* NaLaRuH6 [F-43m]: LAK E_f -0.64 eV/atom
* rhombohedral NaAu₂AlF₆ [R3̄, no. 148]: r2SCAN0 calculated band-gap energy 3.46 eV
* tetragonal CsAuC₂ [P4/mmm, no. 123]: PET-OMat-S (machine-learned potential) E_f 0.09 eV/atom
* rhombohedral Ni₂Ag₃ [R3̄m, no. 166]: DFT-PBEsol elastic stiffness coefficient c13 96.54 GPa, elastic stiffness coefficient c33 246.8 GPa, elastic stiffness coefficient c44 43.49 GPa, Poisson's ratio (Hill) 0.344, polycrystalline longitudinal elastic wave velocity v_l 4.631 km s⁻¹, v_t (polycrystal) 2.260 km s⁻¹
* monoclinic Li₂MgZrSe₄ [P2/m, no. 10]: WC directional harmonic mean hole mass ⟨1/m_h*⟩⁻¹ 0.403 m₀
* orthorhombic AgC₄N₃ [Ima2, no. 46]: HSE06+D3 unit cell dimension a 7.895 angstrom, length of lattice vector b 10.26 angstrom, c-axis lattice parameter 6.354 angstrom, ρ_calc 2.554 g/cc, mean distance to the closest neighbouring atom 1.310 angstrom; vs measured: a = 8.064, b = 9.777, c = 6.279 Å (single crystal, 100 K, single-crystal X-ray diffraction, on the paper's own axes)
* cubic BiSe [Fm3̄m, no. 225]: DFT-r2SCAN mean atomic volume 28.7 Å³/atom; vs measured: volume 26.87 Å³/atom (diffraction)
* cubic NaCaCdBi [F4̄3m, no. 216]: DFT-r2SCAN (remark: doubtful: the gap is so narrow that the bands may be inverted) directional harmonic mean hole mass ⟨1/m_h*⟩⁻¹ 0.389 m₀